Simulation summary

Al$_{2}$Ca$_{2}$Ga$_{2}$GeSn (space group #35), 2/2 superlattice by DFT-r2SCAN -> average distance d$_{avg}$ from Al to the 12 nearest atoms 3.088 Å
GePt$_{2}$SiSr (space group #129) by PET-MAD-S 1.6 (machine-learned potential) -> ΔH$_{f}$ -0.92 eV/atom
AgCsF$_{5}$K (space group #47), 1/1 superlattice by DFT-r2SCAN -> ΔH$_{f}$ -2.15 eV/atom
ZnSiO3 (space group R3c) by DFT-PBEsol -> ΔH$_{f}$ -2.18 eV/atom; vs expt.: ZnSiO3 (phase not stated): formation enthalpy = -294.6 kcal/mol (298 K)
C$_{2}$Cu$_{2}$N$_{2}$SSe (space group #156), 2/2 superlattice by DFT-PBEsol -> mean atomic volume 18.0 Å3/atom
F$_{2}$OTa (space group #123) by SCAN+rVV10 -> near-Fermi-level density of states (DOS, window half-width ≈ 0.4 eV) 0.455 states/eV per atom
CoFeHf$_{2}$Ni$_{2}$Zr$_{2}$ (space group #38), 2/2 superlattice by DFT-r2SCAN -> mean atomic volume 16.0 Å3/atom
rhombohedral perovskite AlBiO$_{3}$ by DFT-HSE06 -> length of lattice vector a 5.365 Å, c 13.36 Å, density 8.495 g/cm^3, average distance from each atom to its closest neighbor 1.947 Å, average distance d$_{avg}$ from Bi to the 6 nearest atoms 2.407 Å; vs expt.: a = 5.375, c = 13.393 Å (trigonal), density = 8.201 g/cm³ (perovskite, from unit-cell volume)
GeNiTi (space group #62) by DFT-PBEsol -> ΔH$_{f}$ -0.75 eV/atom
TaMoC2 (space group P-6m2), 1 + 1 superlattice by rSCAN -> near-Fermi-level density of states (DOS, window half-width ≈ 0.4 eV) 0.500 states/eV per atom
h-Al$_{2}$Ti by DFT-r2SCAN -> mean atomic volume 15.7 Å3/atom; vs expt.: volume = 16.09 Å³/atom (diffraction)
AlGaSSe, freestanding sheet by DFT (LDA) (remark: doubtful) -> ionization energy 5.53 eV
Co8FeAg (space group P2/m), 1 + 1 superlattice by EAM (force field) -> compression modulus 156 GPa
As$_{2}$CdFr$_{2}$Zn (space group #187), 2/2 superlattice by PET-MAD-S 1.6 (machine-learned potential) -> polycrystalline shear modulus in the Voigt-Reuss-Hill approximation 16.11 GPa, Hill Young's modulus E$_{H}$ 41.07 GPa, C11 69.79 GPa, C12 26.57 GPa, C13 10.87 GPa, C33 46.87 GPa
Cd$_{2}$CoCu$_{3}$Mg$_{2}$ (space group #99), 1/1 superlattice by DFT-PBEsol -> Debye temperature from elastic constants 295.6 K
A15 trimolybdenum silicide by DFT (LDA) (remark: doubtful: the k-mesh, or the interpolation on it, may be too coarse) -> near-Fermi-level density of states (DOS, window half-width ≈ 0.4 eV) 0.493 states/eV per atom